{"compound": "MoSn2S3Se3", "space_group": "P3m1", "method": "LAK", "remark": "doubtful", "mean density of states in a window of roughly ±0.2 eV centred on E_F [states/eV per atom]": 0.168}
{"compound": "CuAl3", "space_group": "No. 139", "method": "BLYP", "theoretical E_g [eV]": 0.0}
{"compound": "cubic perovskite calcium zirconium oxide", "system": "pressurized to 3 GPa", "method": "PET-OMAD-S (machine-learned potential)", "average volume per atom [Å³/atom]": 13, "lab value": "CaZrO3 (Pm-3m) at ambient pressure: volume 12.99 Å³/atom (diffraction)"}
{"compound": "GaAl2N3", "space_group": "Cm", "system": "Cm order with 50% unlike pairs", "method": "HSE06@PBE", "theoretical minimum vertical band gap [eV]": 4.706, "lab value": "GaAl2N3 (alloy, P63mc): band gap 4.87 eV (film, optical transmittance and reflectance)"}
{"compound": "2H-SiC", "space_group": "P63mc", "system": "+1.5% biaxial strain in the (0001) plane, other dimensions held", "method": "CHGNet 0.3.0 (machine-learned potential)", "lowest Γ-point phonon frequency excluding acoustic modes (imaginary reported as negative) [1/cm]": 154.8}
{"compound": "β-TaNO", "method": "PET-OMAD-S (machine-learned potential)", "average volume per atom [Å³/atom]": 11, "lab value": "volume 10.66 Å³/atom (diffraction)"}
{"compound": "Al2SeS", "space_group": "No. 31", "method": "DFT (PBE)", "lowest Γ-point phonon frequency excluding acoustic modes (imaginary reported as negative) [1/cm]": 62.74}
{"compound": "zinc tin trioxide", "space_group": "No. 12", "system": "-1% strain applied along the [010] axis", "method": "DFT (PBEsol)", "electron effective mass [m_e]": 0.17}
{"compound": "LaFe3B4O12", "space_group": "No. 155", "system": "biaxial ε_∥ = -0.75%, (0001) plane", "method": "DFT (r2SCAN)", "remark": "not the ground state", "a-axis length [Å]": 9.576, "unit-cell edge length c [Å]": 7.702, "ρ [g/cm3]": 4.412, "mean NN distance [Å]": 1.513, "smallest first-neighbour distance of boron [Å]": 1.367, "d_max from B to its first coordination shell [Å]": 1.381, "lab value": "unstrained LaFe3B4O12 (R32): a = 9.592, c = 7.597 Å (diffraction)"}
{"compound": "tetragonal perovskite strontium zirconium oxide", "method": "DFT (r2SCAN)", "theoretical minimum vertical band gap [eV]": 4.343}
{"compound": "Mn2AlBi3", "space_group": "P-6m2", "system": "at 9 GPa", "method": "DFT (r2SCAN)", "magnetic moment [μB/atom]": 1.1}
{"compound": "ZnGeCl6", "system": "sheet", "method": "PET-OMAD-S (machine-learned potential)", "remark": "without LO-TO splitting", "highest phonon wavenumber at q = 0 (without LO–TO splitting) [1/cm]": 339}
{"compound": "magnesium cobaltite", "space_group": "No. 227", "system": "initial structure: I41/amd", "method": "MACE-MPA-0 (machine-learned potential)", "Debye temperature Θ_D from the average sound velocity [K]": 550.9}
{"compound": "SnGeS2", "space_group": "No. 123", "method": "DFT (PBE)", "remark": "doubtful", "Hill shear modulus [GPa]": 37.70, "Young's modulus (Voigt–Reuss–Hill average) [GPa]": 92.88, "c11 [GPa]": 105.0, "c12 [GPa]": 53.55, "c13 [GPa]": 13.93, "c33 [GPa]": 146.6}
{"compound": "Si2GeSn", "space_group": "No. 25", "system": "biaxial ε_∥ = +1%, (001) plane", "method": "PBE0", "remark": "doubtful: the step to a band edge, which was taken from another method's bands, may not hold here", "theoretical E_g [eV]": 1.4}
{"compound": "elemental antimony", "space_group": "No. 148", "method": "DFT (r2SCAN)", "mean density of states in a window of roughly ±0.2 eV centred on E_F [states/eV per atom]": 0.326}